First-principles data

1. ErBi3O6 (R-3): HSE06 (remark: 4f levels left out) calculated band gap 3.64 eV
2. Sr2Al(CO3)F5 (P21/c): HSE06 calculated band gap 7.45 eV
3. Ba16AsO15 (Im-3m): r2SCAN0 calculated band gap 2.01 eV
4. Be2SnSiP4 (I-4): HSE06 calculated band gap 1.63 eV
5. AuIr7N16 (P1): HSE06 calculated band gap 0.00 eV
6. CaSn2O5 (Cmcm): HSE06 calculated band gap 3.23 eV
7. Sr3CaS4 (Cmmm): HSE06 calculated band gap 3.41 eV
8. Cs2GeSe3 (C2/m): HSE06 calculated band gap 2.67 eV
9. AgZnGaTe3 (C222): HSE06 calculated band gap 1.01 eV
10. AgZn2AlS4 (I-42m): G0W0 with spin-orbit coupling calculated band gap 3.39 eV
11. Ag2Ga2TeSe3 (C2): DD-RSH-CAM with spin-orbit coupling calculated band gap 1.65 eV
12. Zr5AlPb3 (P63/mcm): r2SCAN calculated band gap 0.00 eV
13. Lu2ZrO5 (Cmcm): HSE06 calculated band gap 5.78 eV
14. AgZn3GaS5 (C222_1): HSE06 calculated band gap 2.52 eV
15. Al2TeSe4 (I4/m): HSE06 calculated band gap 2.19 eV
16. Zn2GeSe4 (I-4): HSE06 calculated band gap 2.01 eV
17. GdCuO3 (Pnma): HSE06 calculated band gap 1.60 eV
18. Y11Al20WO48 (F222): HSE06 calculated band gap 2.21 eV
19. spinel cadmium aluminum selenide: DD-r2SCANH with spin-orbit coupling calculated band gap 2.82 eV; vs experiment: CdAl2Se4 (I-4): band gap 3.08 eV (13 K, optical energy gap)
20. GeAsTe3 (R-3): r2SCAN+rVV10 calculated band gap 0.44 eV
21. LiSnSe2 (Cm): HSE06 calculated band gap 2.10 eV
22. Bi2Te3 (C2/m): HSE06 calculated band gap 0.54 eV; vs experiment: Bi2Te3 (tetradymite-type, R-3m): band gap 0.13 eV (300 K)
23. CuGa2AsSe2 (I-4m2): HSE06 calculated band gap 0.94 eV
24. CaBeO2 (I-42d): an optimally tuned hybrid calculated band gap 7.98 eV